DFT results

As2S3 (C2/m) / revPBE+D3(BJ) / lowest ω_opt(Γ) (< 0 if imaginary) 73.38 1/cm
Au2InNiSn2 (Immm) / DFT (PBEsol) (remark: without LO-TO splitting) / top zone-centre optical mode 184 1/cm
AsAuClTl (P3m1), at 3 GPa / DFT (LDA) (remark: doubtful) / mean Fermi velocity ⟨v_F⟩ 3.034 10⁵ m/s
ordered Si0.5Ge0.5 (P21/m), +1.2% biaxial strain in the (001) plane / DFT (PBE) (remark: without LO-TO splitting) / top zone-centre optical mode 467 1/cm [lab value: Si0.5Ge0.5 (diamond-type random alloy, Fd-3m): highest zone-centre phonon = 490 cm⁻¹ (film, 300 K, Raman scattering)]
CeO6Th2 (Immm), +0.8% uniaxial strain along [001] / DFT (r2SCAN) / calculated bandgap energy 2.14 eV
rock-salt InN (Fm-3m) / DFT (PBEsol) / DOS near E_F (about ±0.2 eV) 0.021 states/eV per atom / VRH shear modulus G 104.9 GPa / VRH-averaged elastic modulus E 263.2 GPa / c11 287.9 GPa / c12 124.9 GPa / c44 124.1 GPa
rock-salt AgCl / PET-OMat-S (machine-learned potential) / cell volume per atom 22.0 Å³/atom [lab value: volume = 21.33 Å³/atom (diffraction)]
wurtzite AlN / PET-MAD-S 1.6 (machine-learned potential) / lowest ω_opt(Γ) (< 0 if imaginary) 248.6 1/cm
Br2GeI2Pb (R-3m) / rev-vdW-DF2 / calculated bandgap energy 1.32 eV
ordered In0.5Al0.5P0.5Sb0.5 (P-4m2), -3% uniaxial strain along [100] / WC / ΔE vs. the undeformed cell 6.545 meV/atom / uniaxial stress (tension positive) -2.457 GPa
Fe2MnNi9 (Cmmm), -1% biaxial strain in the (001) plane / DFT (PBEsol) / cell volume per atom 10.6 Å³/atom
Ga5PAs4 (I-4) / PBE0 / calculated min. direct gap 1.927 eV [lab value: Ga5PAs4 (alloy, F-43m): band gap = 1.62 eV (300 K)]
C2TaV (R-3m), +1% biaxial strain in the (0001) plane, other dimensions held / optB86b-vdW / DOS near E_F (about ±0.2 eV) 0.442 states/eV per atom / mean Fermi velocity ⟨v_F⟩ 4.626 10⁵ m/s
InNbO4 (P-4m2) / hybrid DFT (HSE06) / calculated min. direct gap 3.737 eV
In (P6/mmm) / PBE+D3 / cell volume per atom 26.7 Å³/atom [lab value: In (I4/mmm): volume = 25.49 Å³/atom (diffraction)]
ordered Ta0.25Nb0.75Co2 (R3m), +2% biaxial strain in the (0001) plane, other dimensions held / DFT (PBE) / calculated bandgap energy 0.00 eV